Simulation summary

We ran PBEsol on a Co dopant on a Li site (Co_Li) in cubic perovskite lithium barium fluoride (1 out of 8) (remark: doubtful) and found that its substitutional energy is 5.7 eV. We ran PBE on the (1 0 0) surface plane of ZnSnO3 (zinc metastannate) [C2/m] (10.4 Å thick layer) and found that its EA is 5.2 eV. When InAl2GaO6 [R3] is calculated with PBE, the density ρ is 5.554 g cm⁻³, the mean NN distance is 1.926 Å, the cell parameter a is 5.067 Å, the lattice parameter c is 13.49 Å, the average distance between Ga and its 6 nearest neighbours is 2.036 Å and the average distance between Al and its 6 nearest neighbours is 1.956 Å. When an In dopant on a Sn site (In_Sn) (12-fold site) in Remeika phase La3Co4Sn13 (1 out of 26) is calculated with PBE (remark: doubtful), the density of states within about 0.4 eV of the Fermi energy is 0.405 states/eV per atom. When the (1 1 1) surface plane of K2S (potassium sulphide) [Fm-3m] (12.7 Å thick layer) is calculated with TPSS (remark: doubtful: it includes the strain energy of another functional's geometry), the γ_surf is 0.2 J/m^2. We ran PBE on CdSiNSb (11-20) [P3m1] (5.9 Å thick layer) and found that its EA is 4.0 eV. When ordered Na1.25Li0.75O [P-43m] is calculated with AM05, the CBM effective mass is 0.42 m0. We ran r²SCAN on InGa3As3Sb [Cm] and found that its cell parameter a is 13.84 Å, its b is 4.164 Å, its lattice parameter c is 7.219 Å, its density ρ is 5.435 g cm⁻³, its mean NN distance is 2.495 Å and its lattice parameter β (conventional cell) is 99.98 °. When ordered PbS0.8Se0.2 (11-20) [R-3m] (6.3 Å thick layer) is calculated with PBEsol, the work function φ is 4.3 eV. When the (100) surface of LaScSi [I4/mmm] (4.3 Å film) is calculated with WC, the density of states within about 0.2 eV of the Fermi energy is 1.219 states/eV per atom. When a Cd dopant on an In site (Cd_In) (site 4 of 4) in ordered InP0.75As0.25 [R3m] (1 out of 16) is calculated with PW91 (remark: doubtful: it includes the strain energy of another functional's geometry), the substitutional energy is 0.9 eV. When FeAl2F9 [P-3m1] is calculated with SevenNet-0 (machine-learned potential), the bulk elastic modulus is 101 GPa. When the (11-20) surface of SnGe2SeTe2 [P3m1] (4.2 Å film) is calculated with PBE, the γ_surf is 0.2 J/m^2. When Bi substituting for Te in wurtzite MgTe [P63mc] (under -0.5% of biaxial strain in the (0001) plane, 1 in 18) is calculated with SevenNet-l3i5 (machine-learned potential), the substitutional energy is 1.7 eV. When a neutral Ba interstitial in orthorhombic BaBr2 [Pnma] (24-atom cell, Br-rich) is calculated with TPSS (remark: doubtful: it includes the strain energy of another functional's geometry), the E_f is 9.9 eV. When an Y dopant on a Na site (Y_Na) in NaTh3 [Pm-3m] (1 out of 8) is calculated with r²SCAN, the cell parameter a is 5.032 Å, the ⟨dNN⟩ (dopant site, 12-fold coordination) is 3.556 Å and the relative change in mean atomic volume is 0.482 %. When a Zn dopant on an Al site (Zn_Al) in TlAlF4 (thallium tetrafluoroaluminate) [I4/mcm] (1 out of 4) is calculated with PBE, the cell parameter a is 5.253 Å, the lattice parameter c is 13.06 Å, the ⟨dNN⟩ (dopant site, 6-fold coordination) is 2.030 Å and the relative change in mean atomic volume is 3.030 %. We ran PBE on the (0001) surface plane of Rh2S3 (rhodium sesquisulfide) [R-3c] (10.6 Å thick layer) and found that its calculated E_gap is 0.4 eV. Experimentally, bulk Rh2S3 (Pbcn) has a band gap of 0.8 eV (300 K, thermal activation). We ran r²SCAN on WN (tungsten mononitride) [P63mc] and found that its density of states within about 0.4 eV of the Fermi energy is 0.629 states/eV per atom. When the (11-20) surface of hexagonal La2O2S [P-3m1] (8.0 Å film) is calculated with PBEsol, the EA is 1.7 eV. When a neutral Sc monovacancy (V_Sc) in YScInN3 [P3m1] (24-atom cell, chemical potentials of the pure elements) is calculated with SevenNet-l3i5 (machine-learned potential), the E_f is 7.9 eV. We ran PBEsol on the (100) surface of HfO2 [P42/nmc] (3.6 Å film) and found that its γ_surf is 1.1 J/m^2. When a neutral I monovacancy (V_I) in HfAsI [P3m1] (-1% biaxial strain in the (0001) plane of the ordered structure, 27-atom supercell, referenced to the pure elements) is calculated with PBE+D3(BJ) (remark: doubtful), the E_f is 3.4 eV. When CdZn3S3Se [Cm] is calculated with PBEsol, the formation energy per atom is -0.7 eV per atom.